When Ca2AuZn3 in Fmmm is calculated with r2SCAN, the mean Bader charge (Ca) is 1.40 e, the mean Bader charge (Au) is -1.37 e and the mean Bader charge (Zn) is -0.48 e.
We ran r2SCAN on the 119Sn Mössbauer spectrum of Sn in I41/amd and found that its isomer shift against CaSnO3 or SnO2 (Sn) is 2.66 mm/s, its quadrupole splitting (Sn) is -0.86 mm/s, its field gradient Vzz (Sn) is 10.4 ×10²¹ V/m² and its field gradient's asymmetry (Sn) is 0.10.
When tetragonal Sc$_2$Mg$_2$Ag in I4/mmm is calculated with r2SCAN, the mean Bader basin volume (Sc) is 15.1 Å³, the mean Bader basin volume (Mg) is 24.7 Å³ and the mean Bader basin volume (Ag) is 30.2 Å³.
When monoclinic FeP$_3$O$_{11}$ in C2/c is calculated with r2SCAN+U, the elastic constant (C46) is -0.5 GPa.
We ran r2SCAN on hexagonal HoHg$_3$ in P6$_3$/mmc and found that its interband ε2 (3 eV) is 9.9 and its interband ε2 (5 eV) is 5.3.
When double perovskite Sr$_2$CoTeO$_6$ is calculated with r2SCAN+U, the Neel temperature is 16 K, the mean field temperature is 32 K, the Curie Weiss temperature is -73 K, the magnon bandwidth is 9.5 meV, the fastest magnon speed is 1.4 km/s and the slowest magnon speed is 0.64 km/s. Measurements on Sr2CoTeO6 (P21/c) find a Néel temperature of 15 K (on a powder).
We ran r2SCAN on CsUPuO6 in Imma and found that its hole mass (along a) is 3.5 m_e, its hole mass (along c) is 7.2 m_e and its hole mass (along b) is 8.6 m_e.
We ran r2SCAN+U on cubic Na$_4$BaCu$_3$F$_{12}$ in Im$\bar{3}$ and found that its other spins edge below the valence band top is 0.56 eV and its other spins edge above the conduction band bottom is 2.21 eV.